We ran EAM (force field) on Ni3Mo (No. 194) and found that its lowest zone-center optical phonon frequency (negative if imaginary) is -91.02 cm^-1.
When AgPtSc2 (No. 123) is calculated with DFT-r2SCAN, the formation enthalpy is -0.83 eV per atom.
We ran DFT-r2SCAN on Ga2AgZr (No. 123) and found that its mean density of states in a window of roughly ±0.2 eV centred on E_F is 0.330 states/eV per atom and its average v_F is 6.802 10⁵ m/s.
We ran DFT-r2SCAN on NiSi (No. 59) ([001]–[010] shear strain: +1.12%) (remark: without LO-TO splitting) and found that its highest Γ-point phonon frequency is 422 cm^-1. When NiSi (Pnma) is measured, the highest zone-centre phonon is 398 cm⁻¹ (film, Raman scattering at room temperature).
When TiAl3-type InPd3 (No. 139) is calculated with optB88-vdW, the mean density of states in a window of roughly ±0.2 eV centred on E_F is 0.413 states/eV per atom and the average v_F is 6.370 10⁵ m/s.
We ran rev-vdW-DF2 on SiTeS4 (No. 10) and found that its calculated direct band gap is 0.570 eV.
We ran DFT-HSE06 on Cu2MgSiTe4 (No. 121) and found that its calculated VBM–CBM gap is 1.53 eV.
We ran SevenNet-l3i5 (machine-learned potential) on Y6N3S2O (C2/m) and found that its formation enthalpy is -1.98 eV per atom.